Ga3AsSb2 in Imm2, -0.5% strain applied along the [010] axis by PBE => a 4.295 Å, length of lattice vector b 12.80 Å, unit-cell parameter c 6.064 Å, crystal density 5.257 g/cm^3, ⟨d_NN⟩ 2.561 Å, shortest Ga–neighbor distance in the first coordination shell 2.493 Å
β-MoB in Cmcm, at 2.5 GPa by r²SCAN => a 3.141 Å, length of lattice vector b 8.484 Å, unit-cell parameter c 3.078 Å, crystal density 8.646 g/cm^3, ⟨d_NN⟩ 2.078 Å, shortest B–neighbor distance in the first coordination shell 1.842 Å; vs expt.: MoB (Cmcm): a = 3.142, b = 8.496, c = 3.072 Å (on the paper's own axes); MoB (β, Cmcm) at ambient pressure: density = 8.4 g/cm³
ordered Sn0.5Ge0.4Si0.1 in Cm, +1% strain applied along the [010] axis by r²SCAN => a 14.26 Å, length of lattice vector b 4.349 Å, unit-cell parameter c 10.52 Å, crystal density 5.329 g/cm^3, ⟨d_NN⟩ 2.550 Å, shortest Sn–neighbor distance in the first coordination shell 2.621 Å
Al2CS in R3m by PBE => a 3.457 Å, unit-cell parameter c 18.23 Å, crystal density 2.588 g/cm^3, ⟨d_NN⟩ 2.044 Å, shortest S–neighbor distance in the first coordination shell 2.322 Å, longest S bond length in the first coordination shell 2.619 Å
K2FeC2O6 in Fdd2 by PBE+U => a 11.88 Å, length of lattice vector b 17.53 Å, unit-cell parameter c 6.770 Å
Mg2Pt2TlHgSi2 in P3m1, (0001)-plane biaxial strain: +1.6% by PBE => a 4.273 Å, unit-cell parameter c 21.45 Å, crystal density 8.814 g/cm^3, ⟨d_NN⟩ 2.696 Å, shortest Tl–neighbor distance in the first coordination shell 3.190 Å, longest Tl bond length in the first coordination shell 3.811 Å
LaBiAl2O6 in R32 by PBEsol => a 5.356 Å, unit-cell parameter c 13.00 Å, crystal density 7.679 g/cm^3, ⟨d_NN⟩ 2.007 Å
KLaTi2O6 in P4/mmm, (001)-plane biaxial strain: -1.2% by PBEsol => a 3.840 Å, unit-cell parameter c 7.875 Å, crystal density 5.288 g/cm^3, ⟨d_NN⟩ 2.083 Å, shortest K–neighbor distance in the first coordination shell 2.715 Å, longest K bond length in the first coordination shell 2.869 Å
ordered Ti0.6Zr0.4N in R-3m by LDA => a 3.062 Å, unit-cell parameter c 37.40 Å, crystal density 6.500 g/cm^3, ⟨d_NN⟩ 2.142 Å
K2NaFe2F7 in Ccce by PBE+U => a 5.845 Å, length of lattice vector b 21.47 Å, unit-cell parameter c 5.846 Å
Sr2NbHfO6 in P4/mmm, 8 GPa by r²SCAN => a 4.015 Å, unit-cell parameter c 8.056 Å, crystal density 6.940 g/cm^3, ⟨d_NN⟩ 2.170 Å, avg. NN distance at the Nb site (6 neighbors) 2.004 Å
SrSnHf2O6 in P4/mmm, 6 GPa by PBEsol => a 4.069 Å, unit-cell parameter c 8.144 Å, crystal density 8.118 g/cm^3, ⟨d_NN⟩ 2.201 Å, shortest Hf–neighbor distance in the first coordination shell 2.035 Å, longest Hf bond length in the first coordination shell 2.037 Å
CdCl2-type nickelous iodide in R-3m by rev-vdW-DF2 (remark: not the ground state) => a 3.915 Å, unit-cell parameter c 19.55 Å, crystal density 6.001 g/cm^3, ⟨d_NN⟩ 2.720 Å; vs expt.: a = 3.892 Å (CdCl2 type), density = 5.83 g/cm³ (hexagonal)
ordered PbZr0.5Ti0.5O3 in P4/mmm by PBEsol => a 4.048 Å, unit-cell parameter c 8.020 Å, crystal density 8.206 g/cm^3, ⟨d_NN⟩ 2.140 Å
TaWMo2Se8 in Pmm2, (010)-plane biaxial strain: +3% by PBE+D3(BJ) => a 3.418 Å, length of lattice vector b 12.49 Å, unit-cell parameter c 5.926 Å, crystal density 7.802 g/cm^3, ⟨d_NN⟩ 2.560 Å, shortest Ta–neighbor distance in the first coordination shell 2.584 Å
LiSrLaHf3O9 in P3m1 by PBE => a 5.822 Å, unit-cell parameter c 7.274 Å, crystal density 7.101 g/cm^3, ⟨d_NN⟩ 2.112 Å
FePd6Au in P4/mmm by PBE => a 3.950 Å, unit-cell parameter c 7.842 Å, crystal density 12.10 g/cm^3, ⟨d_NN⟩ 2.736 Å, shortest Pd–neighbor distance in the first coordination shell 2.717 Å, longest Pd bond length in the first coordination shell 2.851 Å
NaLiMn2F7 in Imm2 by PBE+U => a 7.493 Å, length of lattice vector b 10.63 Å, unit-cell parameter c 7.794 Å
CuCd in Pm-3m by r²SCAN => a 3.154 Å, crystal density 9.313 g/cm^3, ⟨d_NN⟩ 2.731 Å, shortest Cu–neighbor distance in the first coordination shell 2.731 Å, longest Cu bond length in the first coordination shell 2.731 Å
In3Al2GaP3As3 in Cm, -3% strain applied along the [001] axis by PBEsol => a 7.053 Å, length of lattice vector b 12.40 Å, unit-cell parameter c 6.853 Å, crystal density 4.579 g/cm^3, ⟨d_NN⟩ 2.414 Å, shortest In–neighbor distance in the first coordination shell 2.513 Å
PbBi2Te4, sheet by PBEsol => a 4.392 Å, ⟨d_NN⟩ 3.107 Å, geometric thickness (center to center of the outermost atoms) 11.26 Å
ordered LaMg1.5Cd2.5 in Amm2 by r²SCAN => a 6.502 Å, length of lattice vector b 7.026 Å, unit-cell parameter c 11.33 Å, crystal density 5.857 g/cm^3, ⟨d_NN⟩ 2.928 Å
HfO2 in P42/nmc, at 5 GPa by PBE => a 3.565 Å, unit-cell parameter c 5.159 Å, crystal density 10.66 g/cm^3, ⟨d_NN⟩ 2.062 Å, shortest O–neighbor distance in the first coordination shell 2.062 Å, longest O bond length in the first coordination shell 2.062 Å; vs expt.: HfO2 (phase not stated) at ambient pressure: density = 10.2 g/cm³
Nb2TiVO8 in Cm by LDA => a 12.27 Å, length of lattice vector b 3.852 Å, unit-cell parameter c 6.527 Å, crystal density 4.651 g/cm^3, ⟨d_NN⟩ 1.878 Å, conventional unit-cell parameter β 107.2 degrees